Ti6PtAu (Pm-3), Cu substituting for Au, on 1 of 4 sublattice sites by HSEsol → DOS within ~0.4 eV of EF 0.773 states/eV per atom
Au3Ag4Sn2 (C2/m) by r2SCAN → volume 19 Å³/atom
LaScRhSi2 (I-4m2), neutral Rh-site vacancy, simulation box of 25 atoms by AM05 → DOS within ~0.4 eV of EF 0.461 states/eV per atom
Hf3GeN2 (P6_3/mmc), Sb substituting for Ge, 16.7% Sb doping by PBEsol → DOS within ~0.4 eV of EF 0.312 states/eV per atom
SnGeS3 (P21/c), Br substituting for S (site 2 of 3), 1 in 24 by LDA → calculated energy of the lowest unoccupied state relative to the highest occupied state 0.208 eV
Pb6SSe4Te (P1), neutral Se-site vacancy (site 2 of 4), 36-atom host supercell, chemical potentials taken from the elemental phases by PBEsol (remark: doubtful: it relaxed to a cell whose proportions differ from the given one's by over 8%) → formation energy 2.2 eV
SrVCoP2 (I-4m2) by MACE-MPA-0 (machine-learned potential) (remark: without LO-TO splitting) → highest optical phonon frequency at Γ 350 cm^-1
CoNiCu3 (R3m), (11-20) surface, 7.4 Å film by HSE06 → DOS within ~0.2 eV of EF 0.284 states/eV per atom, degree of spin polarisation around EF 9.46 %, highest spin magnetic moment among all atomic sites 2.139 μB
V4AlC2P (P-6m2), Si substituting for C, on 1 of 8 sublattice sites by HSE12s → DOS within ~0.4 eV of EF 0.306 states/eV per atom
Ti5Co4Al (P4/mmm), (110) surface, 8.1 Å film by PBEsol → work function φ 4.2 eV
Y3Au4Ga2 (C2/m), (010)-oriented surface, 9.0 Å thick film by PBEsol → surface formation energy 1.5 J m-2
MgLaCu2, (10-10)-oriented film, ~8 Å thick by r2SCAN → calculated band gap Eg 0.0 eV
hexagonal perovskite Ba5Ta4O15 by HSE06 → calculated largest energy gap near the Fermi level 4.652 eV, calculated energy of the lowest unoccupied state relative to the highest occupied state 4.652 eV; vs measured: optical gap = 4.06 eV (undoped)
RbK3Au2P2 (Pm), neutral Au-on-K antisite (site 3 of 3), 32-atom cell, from the pure elements by PET-OMat-S (machine-learned potential) → formation energy 1.0 eV
Au7Zn2Ga2 (Imm2), (010)-oriented surface, 18.5 Å thick film by HISS → DOS within ~0.2 eV of EF 0.228 states/eV per atom
Ti4Cu3Al (P4mm), neutral Cu vacancy (site 3 of 3), 32-atom cell, from the pure elements by PBEsol → formation energy 1.2 eV
Ta2NbCo2Cu (I4/mmm) by r2SCAN → volume 14 Å³/atom
inverse spinel nickel gallate (Imma), N substituting for O (next to 3 Ga and 1 Ni), on 1 of 16 sublattice sites by HSE06 (remark: not the ground state; doubtful) → calculated largest energy gap near the Fermi level 1.792 eV; vs measured: NiGa2O4 (alloy, Fd-3m): band gap = 3.8 eV (film, spectroscopic ellipsometry)
WMoS2Se2 (P-6m2) by HSE06+D3 → calculated largest energy gap near the Fermi level 0.800 eV, calculated energy of the lowest unoccupied state relative to the highest occupied state 0.800 eV; vs measured: WMoS2Se2 (alloy, P63/mmc): optical gap = 1.74 eV (nanostructure, UV-Vis absorbance)
Ti4ZnGeC2 (P-6m2), (11-20)-oriented surface, 6.1 Å thick film by PET-MAD-S 1.6 (machine-learned potential) → surface formation energy 2.4 J m-2
A15 Ta3Au (Pm-3n), Na substituting for Ta, on 1 of 24 sublattice sites by r2SCAN → DOS within ~0.4 eV of EF 0.930 states/eV per atom
In2GaP2As (Cm), (010)-oriented surface, 10.2 Å thick film by HSE03 → E_vac − E_VBM 5.4 eV
CrMnCoSi (F-43m) by TASK → total magnetic moment per atom 2.0 μB per atom
LaFeIrSi2 (I-4m2), (100)-oriented surface, 10.2 Å thick film by PBEsol → DOS within ~0.2 eV of EF 0.687 states/eV per atom, degree of spin polarisation around EF -20.88 %, highest spin magnetic moment among all atomic sites 1.956 μB